First-principles data

Ca4Y4Mn2Fe3Zr3O24(010) [Cc, #9] / DFT-r2SCAN / E_surf 1.27 J m-2
K2BaFe6O11 [P4bm, #100] / r²SCAN+U / rigidity modulus 30 GPa / tensile modulus 79 GPa
TaV2In [Pm-3m, #221] / DFT-r2SCAN / formation enthalpy -0.11 eV per atom
NaCaNi2Ti8N12 [Pmma, #51] / PBEsol+DMFT at 600 K with a fixed double counting, paramagnetic / gap in the paramagnetic DMFT spectral function 0.0 eV / m*/m_DFT from DMFT 2.87 / DMFT Sommerfeld coefficient per mole of formula units 110.2 mJ/(mol K²) / largest single-axis instantaneous local moment from dynamical mean-field theory 1.36 Bohr magnetons / largest PM-state long-lived site magnetic moment along one axis calculated with DMFT 0.56 Bohr magnetons
TlHg3O2F3 [P6_3mc, #186] / r²SCAN+rVV10 / crystal density 10.14 g/cm³ / atomisation energy per atom 2.55 eV per atom
LaYTiO5 [P2_1/c, #14] / DFT-r2SCAN / formation enthalpy -3.63 eV per atom
Re3Si [R-3c] / DFT-PBEsol / crystal density 16.69 g/cm³ / formation energy ΔEcp relative to the most competing phases 307 meV/atom / DOS(EF) 0.63 per eV per atom
PdB [P1] / DFT-r2SCAN / formation enthalpy -0.14 eV per atom
Mg2V3S5 [C2/c] / DFT-HSE06 / theoretical Eg 3.17 eV
VOs2 [I4_1/amd, #141] / DFT-r2SCAN / volume 13.9 A^3/atom
Pd3Ge2O5 [Cmmm, #65] / DFT-r2SCAN / crystal density 7.30 g/cm³ / formation energy ΔEcp relative to the most competing phases 249 meV/atom / atomisation energy per atom 4.39 eV per atom / DOS(EF) 0.22 per eV per atom
SnVO2 [Cmcm, #63] / r²SCAN+U+rVV10 / volume 13.5 A^3/atom
CaSmNiFeO6 [P2_1, #4] / r²SCAN+U / rigidity modulus 81 GPa / tensile modulus 209 GPa
Sc3AlCrN5 [Cm] / DFT-r2SCAN / theoretical Eg 0.00 eV
Mo6Co5Si7 [C2/m] / DFT-r2SCAN / rigidity modulus 160.7 GPa / tensile modulus 402 GPa
ErZn2 [P6/mmm] / DFT-r2SCAN / formation enthalpy -0.45 eV per atom
Co2B [I4/mcm] / DFT-r2SCAN / volume 8.6 A^3/atom [lab value: volume = 8.85 Å³/atom (diffraction)]
TiFe2 [I4/mmm, #139] / DFT-r2SCAN / bulk modulus B 132 GPa [lab value: TiFe2 (P63/mmc): bulk modulus = 193 GPa (powder, energy-dispersive XRD in diamond anvil cell)]
CuCoAuSe3 [P2_1/c, #14] / r²SCAN+rVV10 / volume 17.7 A^3/atom
Na3PbTe [R-3m] / r²SCAN+rVV10 / magnetic moment 0.00 μB per atom
Li3CaCuTe3 [I-4m2], (110) surface / r²SCAN+rVV10 / E_surf 0.52 J m-2
B3P3N8 [P-4] / DFT-HSE06 / magnetic moment 0.00 μB per atom
MnGaSi [P4/mmm, #123] / DFT-r2SCAN (remark: the magnetic order is undecided) / magnetic moment 0.28 μB per atom
V2Mn2Fe2GeSi4 [Ibam, #72], double counting: fixed, kelvin: 600 / PBEsol+DMFT at 600 K with a fixed double counting / magnetic-ion character at the poorer band edge in DMFT, set to 0 if gapless or if a wide band determines the gap 0.00 %